Simulation summary

* ZrSeTe (#186): r2SCAN+D3(BJ) average volume per atom 28.9 Å^3/atom
* SiC (#156): PET-OMAD-S (machine-learned potential) average volume per atom 10.3 Å^3/atom [experiment: SiC (R3m): volume 10.33 Å³/atom (diffraction)]
* Ti₃VC₂As₂ (#156): PBEsol average volume per atom 12.5 Å^3/atom
* CsPbBr₃ (#167), under biaxial strain of -1.5% in the (0001) plane: r2SCAN average volume per atom 40.7 Å^3/atom [experiment: unstrained CsPbBr3 (Pnma): volume 39.83 Å³/atom (diffraction)]